Formula	Space group	System	Functional	Remark	Result	experimental value
zinc silicon nitride	P3m1, trigonal	-	PBE	-	hole effective mass (harmonic mean over directions) 0.644 m0	-
zinc-blende CdTe	F-43m	(110) surface, 6.9 Å film	HSE06@PBE	-	VBM depth below vacuum 5.64 eV	ionisation energy = 5.78 eV ((110) face, photothreshold)
W4As4I3Br	Pm, monoclinic	-	PET-OMAD-S (machine-learned potential)	doubtful: it includes the strain energy of another functional's geometry	ΔHf 0.14 eV atom⁻¹	-
GeSi9	R3m, rhombohedral	silicon-site arsenic (site 8 of 9), 11.1% As	PBEsol	-	lattice parameter along the a axis 3.865 angstrom; cell parameter along the c axis 47.35 angstrom; average distance from the dopant site to its 4 nearest neighbors 2.411 angstrom; change in cell volume per atom 0.682 %	-
half-Heusler ScNiSb	-	-	PBE	-	computed maximum gap around the Fermi energy 0.300 eV; computed gap between the highest occupied and lowest unoccupied levels 0.300 eV	band gap = 0.38 eV (Arrhenius fit of resistivity)
Ca3S2Se	P-6m2	-	PBEsol	-	elastic modulus C13 30.03 GPa; elastic modulus C33 123.0 GPa; elastic modulus C44 33.82 GPa; Hill-averaged Poisson ratio 0.244; longitudinal acoustic velocity (polycrystalline average) 5.793 km s⁻¹; polycrystalline transverse sound velocity 3.369 km s⁻¹	-
CuSnO2	P4mm, tetragonal	nanosheet, 4 layers	PBE+D3(BJ)	-	cleaving energy 0.40 J m⁻²	-
Cs2MgZnF6	Fm-3m, cubic	zinc-site copper, 1 in 4	PBEsol	-	net μ_spin per cell 1 μ_B; max. atomic spin moment ms 0.728 μ_B	-
Al2PSb	P3m1, trigonal	(11-20) facet, 12.3 Å film	RPBE+D3	doubtful: it includes the strain energy of another functional's geometry	γ_surf 0.58 J m⁻²	-
matlockite-type SrFCl	P4/nmm	O substituting for F, 12.5% O	vdW-DF-C09	-	net μ_spin per cell 1 μ_B; max. atomic spin moment ms 0.756 μ_B	-
NbW2MoS8	P-6m2, hexagonal	sulfur-site antimony (site 4 of 4), 3.12% Sb	r2SCAN+D3(BJ)	-	density of states within about 0.4 eV of the Fermi energy 0.158 states/eV per atom	-
NiZnSn8	C222	-	PBE	-	lowest optical-branch frequency at the BZ center (negative for an imaginary mode) 29.95 cm^-1	-
Sc3AlO6	R3, rhombohedral	-	PW91	-	ΔHf -3.51 eV atom⁻¹	-
GaAlN2	P3m1, trigonal	(11-20) facet, 4.8 Å film	PBE	-	E_vac − E_CBM 3.93 eV	-
MgCd4ZnS6	Pm, monoclinic	-	LDA	-	electron effective mass 0.15 m0	-
marcasite FeS2	Pnnm	(001) surface, 8.5 Å film	PBE	doubtful	vacuum work function 4.99 eV	-